With HSE, we obtain for an As(Si) center in Ge₁₁Si (Pm, #6) (1 in every 4 substituted) a theoretical maximum bandgap in the neighbourhood of the Fermi energy of 0.620 eV and a theoretical occupied-unoccupied gap of 0.000 eV.
Calculations on a Na(Ba) center (9-fold site) in Ba₄Zr₃O₁₀ (I4/mmm, #139) (1 in every 8 substituted) with r²SCAN yield a theoretical maximum bandgap in the neighbourhood of the Fermi energy of 3.698 eV and a theoretical occupied-unoccupied gap of 0.000 eV.
As measured, undoped InGaZnO4 (R-3m) has a band gap of 3.5 eV (single crystal). With HISS, we obtain for a Co(In) center in IGZO (R3m, #160) (1 in every 4 substituted) a theoretical maximum bandgap in the neighbourhood of the Fermi energy of 4.383 eV and a theoretical occupied-unoccupied gap of 4.383 eV.
Calculations on As substituting for Sb in InAlPSb (P2221) (12.5% As) with r²SCAN yield a theoretical maximum bandgap in the neighbourhood of the Fermi energy of 0.732 eV and a theoretical occupied-unoccupied gap of 0.732 eV.
With optB88-vdW, we obtain for RuAsSe (P2₁/c, #14) a theoretical maximum bandgap in the neighbourhood of the Fermi energy of 0.639 eV and a theoretical occupied-unoccupied gap of 0.639 eV.
Calculations on Bi substituting for Si in ZrFe2Si (Fm-3m) (1 in 8) with GGA-PBEsol yield a theoretical maximum bandgap in the neighbourhood of the Fermi energy of 0.239 eV and a theoretical occupied-unoccupied gap of 0.000 eV.
When undoped ZnSnAs2 (I-42d) is measured, the band gap is 0.67 eV. Calculations on an Ir(Sn) center in chalcopyrite zinc tin arsenide (with 10% iridium) with GGA-PBEsol yield a theoretical maximum bandgap in the neighbourhood of the Fermi energy of 0.201 eV and a theoretical occupied-unoccupied gap of 0.000 eV.
In the lab, undoped SrTiO3 (perovskite, I4/mcm) shows a band gap of 3.26 eV (single crystal, 3 K, optical absorption). With HSE, we obtain for Cd substituting for Ti in tetragonal SrTiO3 (I4/mcm) (1 in 8) (remark: doubtful: the cell isn't fully relaxed) a theoretical maximum bandgap in the neighbourhood of the Fermi energy of 2.678 eV, a theoretical occupied-unoccupied gap of 0.000 eV, a total spin magnetic moment of the cell of 0.500 μ_B and a largest local magnetic moment (spin contribution) of 0.048 μ_B.
With HSE, we obtain for InAl₂P₂As (P6₃mc, #186) a theoretical maximum bandgap in the neighbourhood of the Fermi energy of 1.569 eV and a theoretical occupied-unoccupied gap of 1.569 eV.
With HSE, we obtain for KAgZrF₆ (P312, #149) a theoretical maximum bandgap in the neighbourhood of the Fermi energy of 5.464 eV and a theoretical occupied-unoccupied gap of 5.464 eV.
With HSE, we obtain for a Mg(Bi) center in Li₂YBiTe₄ (P2/m, #10) (1 in every 4 substituted) a theoretical maximum bandgap in the neighbourhood of the Fermi energy of 2.017 eV and a theoretical occupied-unoccupied gap of 0.000 eV.
Calculations on a N(O) center in Sn₂OF₅ (C2/m, #12) (1 in every 4 substituted) with r²SCAN yield a theoretical maximum bandgap in the neighbourhood of the Fermi energy of 1.865 eV and a theoretical occupied-unoccupied gap of 0.000 eV.
With HSE, we obtain for Rb₃LaCl₆ (R-3, #148) a theoretical maximum bandgap in the neighbourhood of the Fermi energy of 6.510 eV and a theoretical occupied-unoccupied gap of 6.510 eV.
In experiments on undoped In2Te3 (F-43m), the band gap is 1.0 eV (298 K). With M11, we obtain for a S(Te) center (3-fold site) in indium(III) telluride (Cm, #8) (1 in every 21 substituted) a theoretical maximum bandgap in the neighbourhood of the Fermi energy of 5.246 eV and a theoretical occupied-unoccupied gap of 5.246 eV.
Calculations on Mg₂Cd₂Zn₃S₇ (P1, #1) with HSE yield a theoretical maximum bandgap in the neighbourhood of the Fermi energy of 3.127 eV and a theoretical occupied-unoccupied gap of 3.127 eV.
Calculations on K2P3 (Fddd) with HSE yield a theoretical maximum bandgap in the neighbourhood of the Fermi energy of 1.715 eV and a theoretical occupied-unoccupied gap of 1.715 eV.
Calculations on GeSi₂ (Amm2, #38) with GGA-PBEsol yield a theoretical maximum bandgap in the neighbourhood of the Fermi energy of 0.239 eV and a theoretical occupied-unoccupied gap of 0.239 eV.
With GW (G₀W₀@r2SCAN), we obtain for Ba₇F₁₂Cl₂ (P-6, #174) a theoretical maximum bandgap in the neighbourhood of the Fermi energy of 9.131 eV and a theoretical occupied-unoccupied gap of 9.131 eV.
With HSE, we obtain for a neutral Zn-on-Hg antisite in Hg2Zn3Se5 (Cm) (30-atom cell) a theoretical maximum bandgap in the neighbourhood of the Fermi energy of 1.214 eV and a theoretical occupied-unoccupied gap of 1.214 eV.
Calculations on a V(La)⁰ center in BaLa₂O₄ (Cmcm, #63) (28-atom supercell) with HSE yield a theoretical maximum bandgap in the neighbourhood of the Fermi energy of 3.122 eV, a theoretical occupied-unoccupied gap of 0.810 eV, a total spin magnetic moment of the cell of 3 μ_B and a largest local magnetic moment (spin contribution) of 0.690 μ_B.
With evGW@r2SCAN, we obtain for ZnTiF6 (P-31c) a theoretical maximum bandgap in the neighbourhood of the Fermi energy of 10.72 eV and a theoretical occupied-unoccupied gap of 10.72 eV.
With HSE, we obtain for a Nb(Sc) center in thortveitite-type scandium disilicate (1 in every 6 substituted) a theoretical maximum bandgap in the neighbourhood of the Fermi energy of 3.593 eV, a theoretical occupied-unoccupied gap of 1.979 eV, a total spin magnetic moment of the cell of 2 μ_B and a largest local magnetic moment (spin contribution) of 1.211 μ_B.
Calculations on a Ca(Nb) center in cubic double perovskite strontium aluminum niobate (1 in every 4 substituted) with GGA-PBEsol (remark: doubtful: the moment doesn't fit the electron count, so bands are partly filled on this k-mesh) yield a theoretical maximum bandgap in the neighbourhood of the Fermi energy of 2.878 eV and a theoretical occupied-unoccupied gap of 0.000 eV.
Calculations on an As(Se) center (next to 1 Cd and 3 Mg) in Mg₂Cd₃SSe₄ (Imm2, #44) (1 in every 12 substituted) with HSE (remark: doubtful) yield a theoretical maximum bandgap in the neighbourhood of the Fermi energy of 1.008 eV.